Simulation summary

1. Cu3Au-type Ni₃Pt: PBE volume 12.2 Å³/atom
2. TaNb₂W₄Al [P4/mmm]: PET-MAD-S 1.6 (machine-learned potential) (remark: without LO-TO splitting) highest zone-center phonon frequency 298 cm-1
3. NaLaCrO₄ [P4/nmm]: PBE+U largest spin moment on one atom 2.080 μB
4. V5CN4 [R-3m], +1% biaxial strain in the (11-20) plane: r2SCAN volume 8.8 Å³/atom
5. SrLi₂Si₂ [I4/mmm]: r2SCAN density of states within about 0.2 eV of the Fermi level 0.345 states/eV per atom
6. CuIn₂SnO₆ [P6̄m2]: BLYP net magnetic moment 0.00 μB/atom
7. ordered CdSe₀.₅Te₀.₅ [R3m], (0001)-plane biaxial strain: +2.4%: PBE strain normal to the (0001) plane -1.836 %
8. Ca₃Zr₃In₂N₂ [P4̄m2]: PBEsol density 5.496 g/cm³, mean distance to the nearest neighbour 2.470 Å, lattice constant a 4.614 Å, lattice constant c 9.245 Å, mean distance from the Ca site to its 2 nearest neighbours 2.347 Å
9. ordered In₀.₈₇₅Al₀.₁₂₅P₀.₇₅As₀.₂₅ [Pm]: SCAN (remark: doubtful: it includes the strain energy of another functional's geometry) formation energy -0.38 eV/atom
10. CdSnSe₂ [P4mm]: TPSS density of states within about 0.2 eV of the Fermi level 0.182 states/eV per atom, mean Fermi velocity 4.415 10⁵ m/s
11. GeSiC2 [P63mc]: PBEsol energy relative to the P3m1 order with 25% unlike pairs -6.708 meV/atom
12. ScBiSb₂Se₂Te₄, nanosheet, uniaxially strained by -1.5% along a shortest lattice vector: PBE mean electron effective mass 0.17 m_e
13. wurtzite silicon carbide, (0001)-plane biaxial strain: -0.75%: PBEsol lattice constant a 3.052 Å, lattice constant c 5.055 Å, density 3.265 g/cm³, mean distance to the nearest neighbour 1.873 Å, shortest distance from C to its first shell of neighbours 1.873 Å, longest distance from C to its first shell of neighbours 1.894 Å; vs expt.: unstrained SiC (2H wurtzite, P63mc): density = 3.2 g/cm³ (single crystal, X-ray density, X-ray diffraction); unstrained SiC (α, hexagonal, P63mc): a = 3.082, c = 5.039 Å
14. La₈Fe₄O₁₇ [C2]: PBE+U lattice constant a 11.38 Å, lattice constant b 11.33 Å, lattice constant c 6.898 Å, β of the conventional cell 113.7 °
15. HgZn₅Te₆ [Pm]: PBEsol formation energy -0.35 eV/atom
16. AsI3 [R-3]: PBE+D3(BJ) (remark: without LO-TO splitting) highest zone-center phonon frequency 199 cm-1; vs expt.: highest zone-centre phonon = 216 cm⁻¹ (solid-state vibrational spectra)
17. ordered Ba₀.₅Sr₀.₅ZrO₃ [Cmcm]: PBEsol (remark: doubtful: it includes the strain energy of another functional's geometry) formation energy -3.37 eV/atom
18. carbon (C), nanosheet, uniaxially strained by -3% along a shortest lattice vector: LDA lowest optical phonon at the zone centre (negative if imaginary) 889.2 cm⁻¹
19. MoSSe, nanosheet, under an in-plane biaxial strain of +1.5%: PBEsol (remark: doubtful) electron affinity 4.00 eV
20. CuZnTe₂ [Pmc2₁]: HSE06 calculated band gap 0.00 eV
21. NaCl-type magnesium telluride: PBEsol calculated band gap 0.44 eV; vs expt.: MgTe (F-43m): band gap = 3.6 eV
22. CdCoS₂ [R3m]: r2SCAN (remark: doubtful: it includes the strain energy of another functional's geometry) formation energy -0.49 eV/atom
23. MoW₂S₉ [Cmmm]: GFN1-xTB (tight binding) calculated band gap 0.00 eV
24. In2GaP3 [Cm]: MACE-MPA-0 (machine-learned potential) formation energy -0.28 eV/atom
25. TaNbC2 [P-6m2], at 3 GPa: RPBE volume 11.3 Å³/atom
26. CdHgZnTe₃ [Imm2], (001)-plane biaxial strain: +3%: CHGNet 0.3.0 (machine-learned potential) energy relative to the unstrained cell 1.751 meV/atom, mean in-plane stress, positive in tension 0.279 GPa
27. Pt2TiCu9 [P4/mmm]: MACE-MPA-0 (machine-learned potential) formation energy -0.09 eV/atom
28. ordered K₀.₅Li₀.₅Te [P6₃/mmc], under 1 GPa: PET-OMAD-S (machine-learned potential) volume 32.1 Å³/atom
29. anatase (titanium dioxide), ε_biax = +2% in the (001) plane, all other strains zero: PBEsol energy relative to the unstrained cell 12.80 meV/atom, mean in-plane stress, positive in tension 9.032 GPa
30. ScGaAl₂O₆ [R32], ordered, space group R32, 75% unlike pairs: HSE03 calculated band gap 6.29 eV
31. zinc-blende SnC [F-43m]: r2SCAN volume 16.1 Å³/atom
32. fcc antimony [Fm3̄m]: LDA volume 26.4 Å³/atom; vs expt.: volume = 24.49 Å³/atom (diffraction)